Formula	Symmetry	Theory	Refractive index (RI)	Linear birefringence	expt.
cubic sodium wolframate	-	r2SCAN, of the electrons alone, at long wavelengths	1.653	0.000	refractive index 1.679 (powder, at 589 nm, grain immersion)
NaMgBO<sub>3</sub>	P2<sub>1</sub>3	r2SCAN, of the electrons alone, at long wavelengths	1.535	0.000	-
Sc2O2S	P63/mmc	r2SCAN, of the electrons alone, at long wavelengths	2.410	0.000	-
Y<sub>2</sub>Ti<sub>3</sub>WO<sub>12</sub>	P2<sub>1</sub>/c	r2SCAN, of the electrons alone, at long wavelengths	2.331	0.184	-
HfF4	P42/m	r2SCAN, of the electrons alone, at long wavelengths	1.615	0.001	HfF4 (C2/c): size of the birefringence 0.04 (at 589 nm)
Ac<sub>2</sub>MgZrO<sub>6</sub>	P2<sub>1</sub>/c	r2SCAN, of the electrons alone, at long wavelengths	2.066	0.026	-
rubidium ditungstate (Rb<sub>2</sub>W<sub>2</sub>O<sub>7</sub>)	P2<sub>1</sub>/c	r2SCAN, of the electrons alone, at long wavelengths	1.933	0.243	-
titanium(IV) oxide-II	-	r2SCAN, of the electrons alone, at long wavelengths	2.587	0.251	TiO2 (anatase, I41/amd): refractive index 2.6 (at 589 nm, single listed index); TiO2 (rutile, P42/mnm): size of the birefringence 0.287 (mean value)
NaLi<sub>2</sub>As	I-4m2	r2SCAN, of the electrons alone, at long wavelengths	2.670	0.003	-
CsGaO<sub>2</sub>	P-62c	r2SCAN, of the electrons alone, at long wavelengths	1.653	0.042	-
LiLuO2	R-3m	r2SCAN, of the electrons alone	1.921	0.206	-
cubic trisodium antimonide	-	r2SCAN, of the electrons alone, at long wavelengths	2.836	0.000	-